Calculated properties

CoNiIn2 [P4/mmm, No. 123]; DFT (LDA); total magnetic moment per atom 0.1 μB per atom
ordered Hf0.25Zr0.75O2 [P-4m2, No. 115], under biaxial strain of +3% in the (001) plane, other dimensions fixed; DFT-PBEsol; strain-induced change in total energy 34.19 meV atom⁻¹; direction-averaged in-plane stress σip (positive for tension) 16.04 GPa
IrPt3Si4 [Pm, No. 6], biaxial ε∥ = -2.4%, (010) plane; PET-MAD-S 1.6 (machine-learned potential); strain-induced change in total energy 14.20 meV atom⁻¹; direction-averaged in-plane stress σip (positive for tension) -6.429 GPa
Sc2Y [R-3m, No. 166]; DFT-PBEsol; cell volume per atom 26 Å3/atom
Pd5InAs [P4/mmm], +3% biaxial strain in the (001) plane, other dimensions held; DFT-PBEsol; average nearest-neighbor distance 2.630 angstrom; minimum first-shell coordination distance d_min of Pd 2.536 angstrom; longest Pd bond length in the first coordination shell 2.906 angstrom
ordered Hf0.5Zr0.5 [R-3m, No. 166]; SCAN; cell volume per atom 22 Å3/atom
Ge2V2Te5 [P-3m1, No. 164]; DFT-PBE; calculated electronic band gap 0.0 eV
ZrNbN2 [P-6m2]; DFT-PBE; length of lattice vector a 3.070 angstrom; c-axis lattice parameter 5.571 angstrom; volumetric mass density 7.746 g/cc; average nearest-neighbor distance 2.237 angstrom; minimum first-shell coordination distance d_min of Nb 2.218 angstrom; longest Nb bond length in the first coordination shell 2.218 angstrom
MgCdZn2O4 [P3m1, No. 156]; DFT-r2SCAN; electron band mass 0.20 m0
ordered In0.5Ga0.5N [P3m1, No. 156], uniaxial strain ε = +2.4% along [0001]; HSE06@PBE; calculated electronic band gap 1.2 eV; vs experiment: In0.5Ga0.5N (alloy, wurtzite, P63mc): band gap 1.75 eV (film, 295 K, optical absorption)
gray tin (Sn); DFT-r2SCAN; bulk modulus B0 44 GPa; vs experiment: bulk modulus 42.5 GPa (semiconducting form)
InGa7PAs7 [Cm]; PBE+D4; E_f -0.3 eV per atom
ordered Al0.5Ga0.5As [Cm, No. 8]; r2SCAN0; calculated electronic band gap 2.6 eV
ordered Sn0.375Si0.625 [P-43m, No. 215], lattice fixed to that of Sn3Ge5; DFT-r2SCAN; average nearest-neighbor distance 2.542 angstrom; ⟨dNN⟩ (Si site, 4-fold coordination) 2.582 angstrom
In3P2As [P3m1, No. 156]; PBE+D3(BJ); elastic stiffness c33 114.9 GPa; elastic stiffness c44 25.30 GPa; VRH Poisson's ratio 0.293; estimated Vickers hardness (empirical correlation) 4.405 GPa; isotropic aggregate VP 4.479 km s⁻¹; polycrystalline shear wave velocity 2.422 km s⁻¹
InGa3Al2As6 [P3m1, No. 156], biaxial ε∥ = -1%, (11-20) plane; DFT-PBEsol (remark: doubtful: the gap is so narrow that the bands may be inverted); electron band mass 0.07 m0
L12-ordered Fe3Pt, under biaxial strain of +2% in the (001) plane, other dimensions fixed; EAM (force field); softest optical mode frequency at q = 0 (negative if unstable) 133.3 cm-1
HgCdSeTe [Pmm2]; PET-OMat-S (machine-learned potential); cell volume per atom 33 Å3/atom
Ga2O3 [R-3, No. 148], uniaxial strain ε = -1.2% along [0001]; PBE0@PBE; calculated lowest direct bandgap 5.329 eV; vs experiment: unstrained Ga2O3 (β, C2/m): smallest direct gap 4.9 eV (ARPES)
Zr3Si5Ge8 [Pmm2, No. 25]; DFT-PBE; E_f 0.2 eV per atom
LaMg2Ge2 [P-3m1, No. 164]; PET-OMat-S (machine-learned potential) (remark: without LO-TO splitting); highest phonon wavenumber at q = 0 (without LO–TO splitting) 233 cm-1
Ba2TiZrO6 [P4/mmm, No. 123]; DFT-PBEsol; calculated lowest direct bandgap 1.981 eV
Na2H4NiSe2O10 [P-1, No. 2], biaxial ε∥ = +1%, (100) plane; DFT-PBE; total magnetic moment per atom 0.1 μB per atom
Ga7P4As3 [R3, No. 146], biaxial ε∥ = -0.5%, (0001) plane; PET-MAD-S 1.6 (machine-learned potential); cell volume per atom 21 Å3/atom
villiaumite (NaF); PET-OMAD-S (machine-learned potential); cell volume per atom 13 Å3/atom; vs experiment: volume 12.44 Å³/atom (303 K, diffraction)
ordered Sn0.5Ge2.5N4 [Pm, No. 6]; DFT-PBEsol (remark: doubtful); hole effective mass mh* harmonically averaged over directions 4.591 m0
Ga2S2Se [P-3m1], at 1 GPa; PBE+D3(BJ); length of lattice vector a 3.670 angstrom; c-axis lattice parameter 9.469 angstrom; volumetric mass density 4.247 g/cc; longest Ga bond length in the first coordination shell 2.355 angstrom; change in cell volume -2.538 %
orthorhombic Ag3Sn, biaxial ε∥ = +1.6%, (010) plane; CHGNet 0.3.0 (machine-learned potential); cell volume per atom 20 Å3/atom; vs experiment: unstrained Ag3Sn (Pmmn): volume 18.49 Å³/atom (diffraction)
2H-CuAlO2 [P63/mmc, No. 194]; SCAN; calculated electronic band gap 2.3 eV
Ba2TiSnO6 [P4/mmm], +4.5% uniaxial strain along [110], other dimensions held; DFT-PBEsol; calculated electronic band gap 1.6 eV
AuMn [Pm-3m], on the lattice of AuZn; DFT-PBE; electronic DOS in a window of about ±0.2 eV centered on the Fermi energy 0.536 states/eV per atom; mean Fermi speed 6.930 10⁵ m/s; spin polarization around the Fermi energy -41.01 %; largest local magnetic moment (spin contribution) 4.203 Bohr magnetons; vs experiment: unstrained AuMn (body-centred tetragonal, c/a < 1, P4/mmm): ordered moment 4.2 μB (for Mn)
ordered Zr0.25Ti0.75Si [Pmm2, No. 25]; SCAN (remark: doubtful: it includes the strain energy of another functional's geometry); E_f -0.5 eV per atom